Calculated properties

Task: estimate the r²SCAN+D3(BJ) result for tetragonal ZrTe [P4/nmm] ((001) plane strained biaxially by -1.2%).
Answer: cell length a 3.731 Å, c-axis lattice parameter 7.103 Å, mass per unit volume 7.351 g/cc, mean nearest-neighbor separation 2.921 Å, minimum first-shell distance around Zr 2.921 Å and longest Zr bond length in the first coordination shell 3.196 Å

Q: What does r2SCAN meta-GGA give for tetragonal Mg2AgInSe4 [I-42m]?
A: The cell length a is 6.076 Å, the c-axis lattice parameter is 11.77 Å, the mass per unit volume is 4.488 g/cc, the mean nearest-neighbor separation is 2.591 Å, the minimum first-shell distance around Ag is 2.666 Å and the longest Ag bond length in the first coordination shell is 2.666 Å.

Task: estimate the r2SCAN meta-GGA result for Rh.
Answer: cell length a 3.805 Å, mass per unit volume 12.41 g/cc, mean nearest-neighbor separation 2.690 Å and mean separation ⟨d⟩ between rhodium and its 12 closest neighbors 2.690 Å
Experiment gives it a = 3.803 Å (fcc) and a density of 12.41 g/cm³ (at STP).

Q: What does r2SCAN meta-GGA give for In8SnPb [C2/m] (-1.6% biaxial strain in the (010) plane)?
A: The cell length a is 27.75 Å, the b-axis length is 3.549 Å, the c-axis lattice parameter is 5.522 Å, the mass per unit volume is 7.748 g/cc, the mean nearest-neighbor separation is 3.244 Å and the minimum first-shell distance around Sn is 3.272 Å.

Task: estimate the r2SCAN meta-GGA result for tetragonal Hf4IrAu [P4/mmm].
Answer: cell length a 3.244 Å, c-axis lattice parameter 11.14 Å, mass per unit volume 15.62 g/cc, mean nearest-neighbor separation 2.896 Å and mean separation ⟨d⟩ between gold and its 12 closest neighbors 3.057 Å

Task: estimate the r2SCAN meta-GGA result for tetragonal RbIr2As2 [I4/mmm].
Answer: cell length a 4.026 Å, c-axis lattice parameter 14.03 Å, mass per unit volume 9.049 g/cc, mean nearest-neighbor separation 2.665 Å and mean separation ⟨d⟩ between iridium and its 4 closest neighbors 2.443 Å

Q: What does r²SCAN+rVV10 give for Au2Tl2I3Br5 [P1] (-1.5% biaxial strain in the (001) plane)?
A: The cell length a is 7.730 Å, the b-axis length is 7.790 Å, the c-axis lattice parameter is 8.485 Å, the mass per unit volume is 6.442 g/cc, the mean nearest-neighbor separation is 2.649 Å and the minimum first-shell distance around Tl is 3.307 Å.

Q: What does r2SCAN meta-GGA give for SrGe2 [I41/amd]?
A: The cell length a is 4.616 Å, the c-axis lattice parameter is 14.35 Å, the mass per unit volume is 5.059 g/cc and the mean nearest-neighbor separation is 2.727 Å.

Q: What does r2SCAN meta-GGA give for orthorhombic BaAl2O4 [Ama2]?
A: The cell length a is 8.808 Å, the b-axis length is 9.124 Å, the c-axis lattice parameter is 5.172 Å, the mass per unit volume is 4.080 g/cc, the mean nearest-neighbor separation is 1.893 Å and the minimum first-shell distance around O is 1.748 Å.
In experiments on BaAl2O4 (P63), the density is 3.99 g/cm³.

Q: What does r2SCAN meta-GGA give for rhombohedral MgCd2ZnTe4 [R3m]?
A: The cell length a is 4.537 Å, the c-axis lattice parameter is 44.65 Å, the mass per unit volume is 5.163 g/cc and the mean nearest-neighbor separation is 2.753 Å.

Task: estimate the r2SCAN meta-GGA result for tetragonal YRh2NiB [P4/mmm].
Answer: cell length a 4.180 Å, c-axis lattice parameter 3.973 Å, mass per unit volume 8.714 g/cc and mean nearest-neighbor separation 2.207 Å

Task: estimate the r2SCAN meta-GGA result for tetragonal SrAl2Te4 [I422] ((001) plane strained biaxially by -2.25%).
Answer: cell length a 8.212 Å, c-axis lattice parameter 6.780 Å, mass per unit volume 4.736 g/cc, mean nearest-neighbor separation 2.751 Å, minimum first-shell distance around Sr 3.478 Å and longest Sr bond length in the first coordination shell 3.478 Å